Calculated properties

Crystal; Symmetry; Case; Theory; Result; experiment
Au6In; R-3; -; PET-OMat-S (machine-learned potential); lowest Γ-point phonon frequency excluding acoustic modes (imaginary reported as negative) 20.45 cm⁻¹; -
monoclinic Sn₉Ge₃Si₈; C2, monoclinic; -; PET-MAD-S 1.6+D3(BJ) (machine-learned potential); V/N 26.5 Å³/atom; -
cubic C₄H₁₂Br₄FeAs; F4̄3m, cubic; -; r²SCAN+D3(BJ); "directional harmonic mean hole mass ⟨1/m_h*⟩⁻¹ 1.187 m₀; maximum spin magnetic moment on a single atom 3.860 Bohr magnetons"; -
rhombohedral TiMoCN; R3m, rhombohedral; lattice fixed to that of ZrMoCN; GGA-PBEsol; "near-Fermi-level density of states (DOS, window half-width ≈ 0.2 eV) 0.448 states/eV per atom; average electron speed at the Fermi level 4.438 10⁵ m/s"; -
orthorhombic Sr₆ZnAl; Cmmm, orthorhombic; -; r²SCAN; V/N 42.6 Å³/atom; -
rhombohedral Ag₂O; R3̄m, rhombohedral; +3.6% (0001) biaxial strain; PET-MAD-S 1.6 (machine-learned potential); V/N 14.6 Å³/atom; unstrained Ag2O (Pn-3m): volume = 17.50 Å³/atom (diffraction)
CrCd3Te4; P-43m; on the lattice of CrCu3Te4; r²SCAN; "near-Fermi-level density of states (DOS, window half-width ≈ 0.2 eV) 0.434 states/eV per atom; spin polarization P close to the Fermi level 97.11 %; maximum spin magnetic moment on a single atom 3.646 Bohr magnetons"; -
W4RuRhAl6; P-3m1; -; GGA-PBEsol; V/N 14.2 Å³/atom; -